First-principles data

At the DFT-r2SCAN level, ScPd2Al (Pnma) shows an average volume per atom of 16.8 Å³/atom.
According to DFT-r2SCAN, tetragonal Mn4NiIrAs (No. 123) has an average volume per atom of 15.0 Å³/atom.
In the lab, GeO2 (P3121) shows a volume of 13.53 Å³/atom (diffraction). According to r²SCAN+rVV10, α-quartz GeO2 has an average volume per atom of 13.2 Å³/atom.
According to DFT-r2SCAN, LaMg3N3 (Pnma) (no spin) has an average volume per atom of 14.4 Å³/atom.
According to r²SCAN+rVV10, monoclinic LaScC2 (No. 12) has an average volume per atom of 17.7 Å³/atom.
At the r²SCAN+rVV10 level, triclinic AgCuSF6 (No. 1) shows an average volume per atom of 13.6 Å³/atom.
According to DFT-r2SCAN, cubic CaFe8As24 (No. 200) has an average volume per atom of 17.4 Å³/atom.
At the r²SCAN+rVV10 level, monoclinic ScZrPS6 (No. 15) shows an average volume per atom of 24.2 Å³/atom.
According to DFT-r2SCAN, tetragonal Pt4Ge5 (No. 116) has an average volume per atom of 17.6 Å³/atom.
At the DFT-r2SCAN level, monoclinic ScTa3N6 (No. 8) shows an average volume per atom of 13.5 Å³/atom.
According to r²SCAN+rVV10, C69N4 (R3) has an average volume per atom of 8.7 Å³/atom.
According to DFT-r2SCAN, tetragonal ordered NaCd0.5Zn0.5Br2 (No. 121) has an average volume per atom of 34.0 Å³/atom.